Task: estimate the r2SCAN result for TaNiGe2Si2 [C2] (at 5 GPa).
Answer: density of electronic states g(E) within roughly 0.2 eV on either side of the Fermi level 0.595 states/eV per atom

Q: What does HSE06 give for an atomically thin sheet of ZrS2 (zirconium(IV) sulfide) (-1.5% uniaxial strain along a shortest lattice vector)?
A: The CBM depth below vacuum is 5.17 eV.

Q: What does PBE give for Co2Mn3Pt5 [P2/m, no. 10]?
A: The density of electronic states g(E) within roughly 0.2 eV on either side of the Fermi level is 0.827 states/eV per atom, the near-EF spin polarization is -18.21 % and the largest local magnetic moment (spin contribution) is 3.633 μB.

Task: estimate the PET-OMat-S (machine-learned potential) result for Ni2ZnGe [Fm-3m] (at 3 GPa) (remark: without LO-TO splitting).
Answer: maximum zone-center phonon frequency (no LO-TO splitting) 218 cm-1

Q: What does r2SCAN0 give for LiCr3O8 [Pnnm] (+2% uniaxial strain along [001], other dimensions held) (remark: not the ground state)?
A: The magnetic moment per atom is 0.25 μ_B/atom.

Q: What does SevenNet-0 (machine-learned potential) give for Al6Cu4IrRu [P2/m, no. 10] (remark: without LO-TO splitting)?
A: The maximum zone-center phonon frequency (no LO-TO splitting) is 434 cm-1.

Q: What does r2SCAN+D3(BJ)-ATM give for CdCl2 (cadmium(II) chloride) [R-3m, no. 166] (+2% biaxial strain in the (0001) plane, other dimensions held) (remark: without LO-TO splitting)?
A: The maximum zone-center phonon frequency (no LO-TO splitting) is 221 cm-1.

Q: What does rev-vdW-DF2 give for Fe2YSi2 [I4/mmm] (on the lattice of Fe2ZrSi2)?
A: The density of electronic states g(E) within roughly 0.2 eV on either side of the Fermi level is 0.889 states/eV per atom.

Task: estimate the PBE result for LaRbS2 [R-3m, no. 166] (+1% biaxial strain in the (0001) plane).
Answer: volume per atom 31.5 Å3/atom
As measured, unstrained LaRbS2 (R-3m) has a volume of 30.54 Å³/atom (293 K, diffraction).

Q: What does PBEsol give for O6RuSr2Zr [I4/m, no. 87] (-2% biaxial strain in the (001) plane)?
A: The volume per atom is 12.4 Å3/atom.

Q: What does PBE give for Co11La2Sm [Immm, no. 71]?
A: The cell length a is 4.020 Å, the unit-cell parameter b is 9.481 Å and the c lattice constant is 11.94 Å.

Task: estimate the PBEsol result for O8Sc2TaV [I-4, no. 82] (-2% biaxial strain in the (001) plane).
Answer: directionally averaged hole effective mass (harmonic mean) 1.959 m_0, E_strained − E_unstrained 11.28 meV per atom and direction-averaged in-plane stress σip (positive for tension) -8.815 GPa

Task: estimate the PBEsol result for Mg2Ni3Ga [R-3m] (+4.5% uniaxial strain along [1-100]).
Answer: avg. transverse strain εT -0.985 %

Task: estimate the MACE-MPA-0 (machine-learned potential) result for C4MoTa2V [C2/m, no. 12] (+2% biaxial strain in the (001) plane).
Answer: volume per atom 10.8 Å3/atom

Task: estimate the CHGNet 0.3.0 (machine-learned potential) result for Ag (elemental silver) [Fm-3m, no. 225].
Answer: volume per atom 18.0 Å3/atom
As measured, it has a volume of 17.05 Å³/atom (293 K, diffraction).

Q: What does PBEsol give for LiPSe2 [Cc, no. 9] (+2.4% biaxial strain in the (100) plane)?
A: The directionally averaged hole effective mass (harmonic mean) is 0.427 m_0, the E_strained − E_unstrained is 5.094 meV per atom and the direction-averaged in-plane stress σip (positive for tension) is 1.538 GPa.